AgAuCe2Si2 (P3m1, trigonal) by MACE-MPA-0 (machine-learned potential) -> ΔEf -0.59 eV atom⁻¹
GaNiS8W4 (F-43m, cubic) by DFT-r2SCAN -> ΔEf -0.73 eV atom⁻¹
BaCd2Cs2Se4 (C2/m, monoclinic) by vdW-DF-cx (remark: doubtful: it includes the strain energy of another functional's geometry) -> ΔEf -1.33 eV atom⁻¹
Mg2Pb5Se2Te5 (R3m, rhombohedral) by PET-OMat-S (machine-learned potential) -> ΔEf -0.48 eV atom⁻¹
Ag2CoSc3 (P4/mmm, tetragonal) by PET-OMat-S (machine-learned potential) -> ΔEf -0.31 eV atom⁻¹
SSe2Sn4Te (R3m, rhombohedral) by DFT-PBEsol -> ΔEf -0.41 eV atom⁻¹
S8SnTi2Zr (C2/m, monoclinic) by DFT (LDA) -> ΔEf -1.26 eV atom⁻¹
Ge7Sn3 (I-4m2, tetragonal) by r²SCAN+rVV10 (remark: doubtful: it includes the strain energy of another functional's geometry) -> ΔEf 0.07 eV atom⁻¹
Hf2TaWNi2Si6 (Cm) by DFT-r2SCAN -> ΔEf -0.40 eV atom⁻¹
F6ScTl (R-3, rhombohedral) by DFT-HSE06 (remark: doubtful: it relaxed to a cell whose proportions differ from the given one's by over 8%) -> ΔEf -3.03 eV atom⁻¹
Pd3SSe4Sn (P3m1, trigonal) by rev-vdW-DF2 -> ΔEf -0.30 eV atom⁻¹
BaCd2Cs2S4 (C2/m, monoclinic) by DFT-r2SCAN -> ΔEf -1.40 eV atom⁻¹
Ir2Pt5Ge3Si5 (R3m) by DFT-r2SCAN -> ΔEf -0.10 eV atom⁻¹
Cu6SnSr2 (C2/m, monoclinic) by PET-OMat-S (machine-learned potential) -> ΔEf -0.10 eV atom⁻¹
Ca5Pt4 (C2/m, monoclinic) by DFT-r2SCAN -> ΔEf -0.91 eV atom⁻¹
S2SeZn3 (P-4m2, tetragonal) by DFT-r2SCAN -> ΔEf -0.93 eV atom⁻¹
AsSbSc2 (P4/mmm, tetragonal) by AM05 -> ΔEf -1.11 eV atom⁻¹
PdRb2SSe (C2/m, monoclinic), C2/m chemical order, 50% hetero-pairs by DFT-HSE06 -> ΔEf -1.02 eV atom⁻¹
AlO5Ti2 (Cmcm, orthorhombic) by DFT-PBEsol -> ΔEf -3.03 eV atom⁻¹
Cd3SeTe2 (C222, orthorhombic) by DFT-PBEsol -> ΔEf -0.35 eV atom⁻¹
LaNiO3 (Imma, orthorhombic) by DFT-PBEsol -> ΔEf -2.30 eV atom⁻¹
AgAuS (P1, triclinic), P1 chemical order, 62% hetero-pairs by r²SCAN+D3(BJ) -> ΔEf -0.11 eV atom⁻¹
Ga2S3TeTl2 (Pm, monoclinic) by DFT-r2SCAN -> ΔEf -0.37 eV atom⁻¹
Ni2RuSi4 (R-3m, rhombohedral) by DFT (LDA) -> ΔEf -0.44 eV atom⁻¹
Hg4Zn3Te7 (R3m), R3m order with 14% unlike pairs by DFT-r2SCAN -> ΔEf -0.33 eV atom⁻¹
CrH6InSn (P-6m2, hexagonal) by DFT-HSE06 (remark: doubtful: it includes the strain energy of another functional's geometry) -> ΔEf 0.37 eV atom⁻¹
Ga4MnNi5 (P4/mmm, tetragonal) by MACE-MPA-0 (machine-learned potential) -> ΔEf -0.33 eV atom⁻¹
CGePb (P-3m1, trigonal) by rev-vdW-DF2 -> ΔEf 0.87 eV atom⁻¹
Al2Cu2IrRu (Fmm2, orthorhombic) by PET-OMat-S (machine-learned potential) -> ΔEf -0.06 eV atom⁻¹
SbSc (Pm-3m, cubic) by DFT-PBEsol -> ΔEf -0.66 eV atom⁻¹; vs experimental value: SbSc (Fm-3m): formation enthalpy -224 kJ/mol (298 K, direct synthesis calorimetry)
AgCdPS4 (I-4, tetragonal) by TPSS (remark: doubtful: it includes the strain energy of another functional's geometry) -> ΔEf -0.30 eV atom⁻¹
Co4PtTi3 (R-3m, rhombohedral) by AM05 -> ΔEf -0.48 eV atom⁻¹